With HSE06, we obtain for NaLi2ScP2 in P-3m1 a volume of 16.7 Å³/atom.
Calculations on GaSiO₃ in P-31m, trigonal with r²SCAN yield a volume of 11.5 Å³/atom.
With GGA-PBEsol, we obtain for CaZn2P2 in P-3m1 (+3% biaxial strain in the (0001) plane) a volume of 19.3 Å³/atom. In experiments on unstrained CaZn2P2 (P-3m1), the volume is 19.31 Å³/atom (diffraction).
With PET-MAD-S 1.6+D3(BJ) (machine-learned potential), we obtain for HfSSe in P3m1, trigonal (-1.5% biaxial strain parallel to (0001)) a volume of 23.3 Å³/atom.
With MACE-MPA-0 (machine-learned potential), we obtain for SrNiAgSi2 in F222 a volume of 18.6 Å³/atom.
With SG4, we obtain for CdCaSi in Cmcm, orthorhombic a volume of 22.3 Å³/atom.
With optPBE-vdW, we obtain for ordered ScSe₀.₅S₀.₅ in R3m, rhombohedral a volume of 19.4 Å³/atom.
Calculations on GeSi₁₀C in P3m1, trigonal (+1.5% biaxial strain parallel to (11-20)) with r²SCAN+rVV10 yield a volume of 19.0 Å³/atom.
Calculations on Na₂SiN₂ in C2/m, monoclinic with GAM yield a volume of 16.6 Å³/atom.
With GAM, we obtain for L12 CdPt₃ (-1.6% biaxial strain parallel to (001)) a volume of 16.7 Å³/atom.
Calculations on Al₄PAs₂Sb in P-4m2, tetragonal with HSE06 yield a volume of 23.8 Å³/atom.
With BEEF-vdW, we obtain for Se in Cmcm a volume of 35.7 Å³/atom. In experiments on Se (P21/c), the volume is 28.47 Å³/atom (173 K, diffraction).
With rVV10, we obtain for GaIBr in C2/m, monoclinic a volume of 36.9 Å³/atom.
Calculations on Ta2NbWC3 in R3m with GGA-PBEsol yield a volume of 11.8 Å³/atom.
Calculations on HfTiC2 in Pmmn with SG4 yield a volume of 11.1 Å³/atom.
With PBEsol+D3(BJ)-ATM, we obtain for ordered Sr₀.₇₅Ca₀.₂₅Te in Cmmm, orthorhombic a volume of 33.4 Å³/atom.
With GGA-PBEsol, we obtain for Nb7W in I4/mmm a volume of 17.2 Å³/atom.
With GGA-PBEsol, we obtain for Zn₂Au₂LaBa in P-3m1, trigonal a volume of 24.6 Å³/atom.
With LDA, we obtain for HgZnTe2 in I-42d (at 4.5 GPa) a volume of 28.0 Å³/atom.
With HSE06, we obtain for KSeO₂Cl in P2₁/m, monoclinic a volume of 24.6 Å³/atom.
With PET-MAD-S 1.6 (machine-learned potential), we obtain for ZrIn₂F₆ in C2/m, monoclinic a volume of 19.4 Å³/atom.
Calculations on Zr₂N₂O in I4/mmm, tetragonal with r²SCAN yield a volume of 17.8 Å³/atom.
Calculations on LiCsSe in P4/nmm, tetragonal with rev-vdW-DF2 yield a volume of 28.6 Å³/atom.
Calculations on Cu2MgSnS4 in I-4 with GGA-PBEsol yield a volume of 20.2 Å³/atom.